Computed values

AgAsS (Pnma) by r2SCAN with the gap of HSE06, with independent particles → film's extinction coefficient k at 248 nm 1.84, film's refractive index n at 248 nm 2.31
Sb2AsS2 (C2/m, No. 12) by optB86b-vdW → volume 24.2 Å³/atom [expt.: volume = 24.04 Å³/atom (diffraction)]
ScHf3N (Pmn2_1, No. 31) by r²SCAN → density 10.57 g/cm³, energy above competing phases 73 meV/atom, cohesive energy 6.39 eV/atom, states at Fermi level 0.68 per eV per atom
Pa2Pt (Fmmm) by r²SCAN → magnetic moment 0.00 μB/atom
Mg2Ge3O8 (C2/m, No. 12), wavelength: 589 by HSE → refractive index at 589 nm on HSE06's bands 1.78, birefringence at 589 nm on HSE06's bands 0.052
alpha′-Ag3In (Pm-3m) by r2SCAN with the coupling to phonons → Sommerfeld coefficient γ in r2SCAN 3.70 mJ/(mol K²)
HfNiBi (F-43m, No. 216) by r²SCAN → density 12.35 g/cm³, energy above competing phases 158 meV/atom, cohesive energy 4.67 eV/atom, states at Fermi level 0.56 per eV per atom
beta-MgMoO4 by G0W0 with spin-orbit coupling → theoretical band gap 6.75 eV [expt.: optical gap = 4.97 eV (the energy at which the edge's Urbach tails converge, from 100 to 500 K, by optical absorption, on a single crystal)]